* CsPbSnI5 in Fmmm: r²SCAN (remark: doubtful: it includes the strain energy of another functional's geometry) formation energy per atom -1.08 eV atom⁻¹
* vacancy-ordered double perovskite rubidium hexachlorostannate, ε_[110] = +1.5%, uniaxial: PBEsol (remark: without LO-TO splitting) highest phonon wavenumber at q = 0 (without LO–TO splitting) 302 cm⁻¹ [measured: Rb2SnCl6 (Fm-3m): highest zone-centre phonon 318 cm⁻¹ (at room temperature, by Raman spectroscopy, on small crystals)]
* SrFeO2 in P4/mmm, +0.8% biaxial strain in the (001) plane: PET-OMat-S (machine-learned potential) ΔE vs. the undeformed cell 1.695 meV atom⁻¹, average in-plane stress (tensile positive) 2.337 GPa
* TaMoSn2S8 in Pmm2, #25: rev-vdW-DF2 (remark: doubtful: it relaxed to a cell whose proportions differ from the given one's by over 8%; without LO-TO splitting) highest phonon wavenumber at q = 0 (without LO–TO splitting) 368 cm⁻¹
* Ni3Cu5 in Cm, #8: MACE-MPA-0 (machine-learned potential) volume 11.6 Å3/atom
* molybdenum diselenide, 2D sheet, +3% in-plane biaxial strain: PBE0@PBE IP 5.98 eV
* SnSi7 in Cm, #8, ε_[100] = +1.5%, uniaxial: PBE0@PBE calculated lowest direct band-gap energy E_dir 1.512 eV
* lonsdaleite (C) in P63/mmc: PBEsol bulk modulus B0 454 GPa [measured: C (cubic, Fd-3m): bulk modulus 442 GPa (298 K)]
* CsHg4As3 in P4/mmm, #123, constrained to the CsCd4As3 lattice: LDA DOS within ~0.2 eV of EF 0.221 states/eV per atom
* PbGe9 in C2: PET-OMAD-S (machine-learned potential) formation energy per atom 0.18 eV atom⁻¹
* GaAl2Sb2As in P3m1, #156: PBEsol calculated energy band gap 0.00 eV
* ZrRh3 in Pm-3m, #221, constrained to the VRh3 lattice: PBEsol minimum optical phonon frequency ω_min at the Γ point (imaginary modes negative) 203.9 cm⁻¹